Computed values

Formula, Symmetry, Case, experiment, Method, Remark, Calculated band gap [eV]
trigonal Sc₂GaBN₄, "P3m1, No. 156", -, -, GGA-PBE, -, 2.5
cubic CuLiS, "F4̄3m, No. 216", -, "CuLiS (phase not stated): optical gap = 2.5 eV (assuming forbidden direct transition, sputtered film, optical transmission and reflection)", GW (G0W0 from PBE), -, 1.5
trigonal Rh₃Si₂, "P3̄m1, No. 164", (0001) plane strained biaxially by +2%, -, GGA-PBEsol, -, 0.0
tetragonal AgS₄I, "I4₁/a, No. 88", -, -, GGA-PBEsol, -, 0.0
tetragonal NbTaMgO₆, "P4̄2₁m, No. 113", -, -, r²SCAN, -, 2.8
tetragonal CaSe₂, "I4/mmm, No. 139", +1% [001] uniaxial strain, -, HSE06@PBE, -, 0.9
orthorhombic CaI₂, "Pnnm, No. 58", +1.6% [010] uniaxial strain, unstrained CaI2 (P-3m1): band gap = 6.0 eV, LDA, -, 3.1
trigonal ZnCdTe₂, "P3m1, No. 156", -, -, HSE06@PBE, -, 1.6
cubic HfTe₂, "Pa3̄, No. 205", -, -, HSE, -, 0.0
orthorhombic VNbN₂, "Pmm2, No. 25", -, -, HSE, -, 0.0
WS2, P63/mmc, -, "band gap = 1.4 eV (bulk, indirect)", GW (G0W0 from PBE), -, 1.3
B11 TiAg, P4/nmm, "+1.5% biaxial strain in the (001) plane, other dimensions held", -, GGA-PBE, -, 0.0
cubic K₂SeBr₆, "Fm3̄m, No. 225", +1% axial strain along [110] at fixed cross-section, -, rSCAN, -, 1.9
monoclinic Ge₄SSe₂Te, "Pm, No. 6", (001) plane strained biaxially by -1%, -, PBE0@PBE, -, 1.5
orthorhombic In₄B₄As₃Sb₅, "Pmm2, No. 25", -, -, PBE+D3(BJ), -, 0.0
rhombohedral CdCl₂, "R3̄m, No. 166", -, "band gap = 6.4 eV (single crystal, near-normal-incidence reflectance)", HSEsol, -, 4.5
trigonal HgCdSSe, "P3m1, No. 156", 4 GPa, -, r²SCAN, doubtful, 0.3
orthorhombic LiGe, "Immm, No. 71", -, -, GGA-PBE, -, 0.0
hexagonal SiGe, "P6₃/mmc, No. 194", 4 GPa, "Si0.5Ge0.5 (alloy, amorphous): optical gap = 1.45 eV (film, hydrogenated a-Si,Ge:H, about 50 at.% Ge, glow discharge, Tauc plot)", GGA-PBE, -, 0.0
orthorhombic Hf₂PbSrSe₆, "Amm2, No. 38", -, -, PW91, -, 0.5
monoclinic Sn₃GeSi₂N₈, "Pm, No. 6", (100) plane strained biaxially by +2%, -, HSE06@PBE, -, 2.1
orthorhombic Ag₂SO₄, -, (100) plane strained biaxially by -2%, "Ag2SO4 (Fddd): optical gap = 3.86 eV (at room temperature, by diffuse reflectance, on a polycrystalline sample)", r²SCAN, -, 1.7
trigonal Sn₂GeSe₃, "P3̄m1, No. 164", "(0001) in-plane biaxial strain of -2.25%, no out-of-plane cell relaxation", -, GGA-PBE, -, 0.0
trigonal Zn₆SeS₂Te₃, "P31m, No. 157", -, -, GGA-PBE, -, 0.3
tetragonal AgNaB₂Se₄, "I422, No. 97", 4 GPa, -, PBE+D3(BJ), -, 1.0
orthorhombic SnNbCa₂O₆, "Pmm2, No. 25", cell parameters taken from Ca₂TiSnO₆, -, GGA-PBEsol, -, 0.0
Ca3CdF8, Cmmm, -, -, GGA-PBE, -, 5.1
Ca4P2O, I4/mmm, +3.38% shear strain between [001] and [110], -, HSE06@PBE, -, 2.2
orthorhombic SnGeO₂, "Cmc2₁, No. 36", 4 GPa, -, HSE06@PBE, -, 2.0
Y2GeSnO7, Cm, -2.25% biaxial strain in the (010) plane, -, HSE06@PBE, -, 5.1
orthorhombic Al₂InP₂As, "Imm2, No. 44", -, -, HSE06@PBE, -, 2.0
rocksalt GeS, -, -, GeS (Pnma): band gap = 1.7 eV (approximate value), HSE, "doubtful: the step to a band edge, which was taken from another method's bands, may not hold here", 0.0